First-principles data

When BaTeO3 in R3c, #161 is calculated with r²SCAN, the volume is 17.8 A^3/atom. Experiment gives BaTeO3 (P21/m) a volume of 18.76 Å³/atom (diffraction).
We ran r²SCAN on CsAuO in I4/mmm and found that its volume is 27.0 A^3/atom. As measured, it has a volume of 26.54 Å³/atom (diffraction).
We ran r²SCAN+rVV10 on BaPbF6 in R-3, #148 and found that its volume is 14.6 A^3/atom. As measured, BaPbF6 (R-3m) has a volume of 15.08 Å³/atom (diffraction).
When Zn2In(BO3)Cl2 in R32, #155 is calculated with r²SCAN, the volume is 21.0 A^3/atom.